Within rev-vdW-DF2, monoclinic Ge4SSe3 in P2_1 is found to have a directionally averaged hole effective mass (harmonic mean) of 0.427 m_e. cubic MgZn3O4 in P-43m was studied in vdW-DF2, where its directionally averaged hole effective mass (harmonic mean) equals 0.653 m_e. Within PBE, α-NaS in P-62m (+1% biaxial strain in the (0001) plane) is found to have a directionally averaged hole effective mass (harmonic mean) of 1.085 m_e, a ΔE vs. the undeformed cell of 0.577 meV/atom and a ⟨σ_∥⟩ (tension positive) of 0.644 GPa. Within r2SCAN, monoclinic GeSi3O8 in C2/m is found to have a directionally averaged hole effective mass (harmonic mean) of 1.265 m_e, a G_Hill of 203.5 GPa, a VRH Young's modulus of 496.5 GPa, a Poisson's ratio (Voigt–Reuss–Hill average) of 0.220 and a polycrystalline longitudinal elastic wave velocity v_l of 10.83 km s⁻¹. Within PBEsol, cubic perovskite PbSnO3 (remark: doubtful) is found to have a directionally averaged hole effective mass (harmonic mean) of 1.409 m_e. antifluorite Mg2Ge (at 1 GPa) was studied in PBE, where its directionally averaged hole effective mass (harmonic mean) equals 0.111 m_e. In the lab, Mg2Ge (Fm-3m) at ambient pressure shows a hole mass of 0.31 m_e (quoted in a review). Within PBEsol, trigonal Al3PAs2 in P3m1 is found to have a directionally averaged hole effective mass (harmonic mean) of 0.268 m_e, a G_Hill of 41.43 GPa, a VRH Young's modulus of 105.3 GPa, an elastic constant C11 of 140.2 GPa and an elastic constant C12 of 49.50 GPa. monoclinic CdZn3O4 in Cm was studied in PBE, where its directionally averaged hole effective mass (harmonic mean) equals 0.255 m_e. K2TeCl3Br3 in R3m was studied in PBEsol, where its directionally averaged hole effective mass (harmonic mean) equals 1.526 m_e. Within r2SCAN, cubic Al2Si2O7 in Fd-3m (at 6 GPa) is found to have a directionally averaged hole effective mass (harmonic mean) of 1.415 m_e. Within PBE, R-Nb2O5 in C2/m is found to have a directionally averaged hole effective mass (harmonic mean) of 1.948 m_e. Within PBEsol, orthorhombic Pb2Cd3S4Se in Imm2 (-0.75% biaxial strain in the (001) plane) is found to have a directionally averaged hole effective mass (harmonic mean) of 0.866 m_e, a ΔE vs. the undeformed cell of 0.384 meV/atom and a ⟨σ_∥⟩ (tension positive) of -0.224 GPa. Within LAK, rhombohedral CuBiF4 in R-3m (remark: doubtful) is found to have a directionally averaged hole effective mass (harmonic mean) of 6.952 m_e. Within PBEsol, tetragonal BaSrTi2O6 in P4/mmm (+0.75% biaxial strain in the (100) plane) (remark: doubtful) is found to have a directionally averaged hole effective mass (harmonic mean) of 1.153 m_e. Na4AgCl5 in Immm was studied in LDA (remark: doubtful), where its directionally averaged hole effective mass (harmonic mean) equals 1.537 m_e. ZnTe in P63mc was studied in PBE+D3, where its directionally averaged hole effective mass (harmonic mean) equals 0.217 m_e. In the lab, ZnTe (F-43m) shows a hole mass of 0.65 m_e (298 K). Within WC, Tl3AsS3 in R3m (+2.25% shear strain between [0001] and [11-20]) is found to have a directionally averaged hole effective mass (harmonic mean) of 0.357 m_e. Within PBEsol, monoclinic Al3GaO6 in Cm is found to have a directionally averaged hole effective mass (harmonic mean) of 3.749 m_e. Sc2YAlO6 in R3 was studied in PBEsol (remark: doubtful), where its directionally averaged hole effective mass (harmonic mean) equals 2.268 m_e. Within r2SCAN, monoclinic Cu2InGaO4 in C2/m (-2% uniaxial strain along [001]) (remark: doubtful) is found to have a directionally averaged hole effective mass (harmonic mean) of 2.144 m_e. Within r2SCAN, SnCP2H5I3 in Amm2 is found to have a directionally averaged hole effective mass (harmonic mean) of 0.790 m_e. Within PBE, cubic BeBi3PS4 in P-43m (remark: doubtful) is found to have a directionally averaged hole effective mass (harmonic mean) of 0.415 m_e. rhombohedral Sc3In2N5 in R-3m (at 8 GPa) was studied in PBEsol, where its directionally averaged hole effective mass (harmonic mean) equals 0.392 m_e. Within PBEsol, 8H-SiC (+1.6% biaxial strain in the (10-10) plane) is found to have a directionally averaged hole effective mass (harmonic mean) of 0.626 m_e, a ΔE vs. the undeformed cell of 8.537 meV/atom and a ⟨σ_∥⟩ (tension positive) of 8.320 GPa. Experiment gives unstrained SiC (6H, P63mc) a hole mass of 1 m_e (single overall value). A two-dimensional (2D) nanosheet of ScSbSeTe2 (+1% biaxial strain in its plane) was studied in r2SCAN, where its directionally averaged hole effective mass (harmonic mean) equals 0.254 m_e, its ΔE vs. the undeformed cell equals 1.641 meV/atom and its average in-plane stress (tensile positive) equals 0.868 N/m. W3MoS8 in Pmm2 (-0.8% biaxial strain in the (010) plane) was studied in GFN1-xTB (tight binding), where its directionally averaged hole effective mass (harmonic mean) equals 0.776 m_e, its ΔE vs. the undeformed cell equals 1.559 meV/atom and its ⟨σ_∥⟩ (tension positive) equals -1.853 GPa. Within LDA, triclinic ReSSe in P-1 (+2% biaxial strain in the (001) plane) is found to have a directionally averaged hole effective mass (harmonic mean) of 0.752 m_e. ScPb2TaO6 in Pmm2 was studied in PBEsol (remark: doubtful), where its directionally averaged hole effective mass (harmonic mean) equals 0.520 m_e. Within PBEsol, defect chalcopyrite CdGa2Se4 (+2% biaxial strain in the (110) plane) is found to have a directionally averaged hole effective mass (harmonic mean) of 0.277 m_e, a ΔE vs. the undeformed cell of 4.244 meV/atom and a ⟨σ_∥⟩ (tension positive) of 1.449 GPa. A sheet of NaSbSeTe (-1.2% uniaxial strain along a shortest lattice vector) was studied in RPBE, where its directionally averaged hole effective mass (harmonic mean) equals 0.326 m_e, its ΔE vs. the undeformed cell equals 0.895 meV/atom and its uniaxial membrane stress (negative in compression) equals -0.764 N/m. Within WC, orthorhombic Sr2ZrTiO6 in Pmm2 (at 8 GPa) (remark: doubtful) is found to have a directionally averaged hole effective mass (harmonic mean) of 1.276 m_e. Within PBE, triclinic Li3GaAs2Mo2O14 in P-1 (remark: doubtful) is found to have a directionally averaged hole effective mass (harmonic mean) of 3.322 m_e.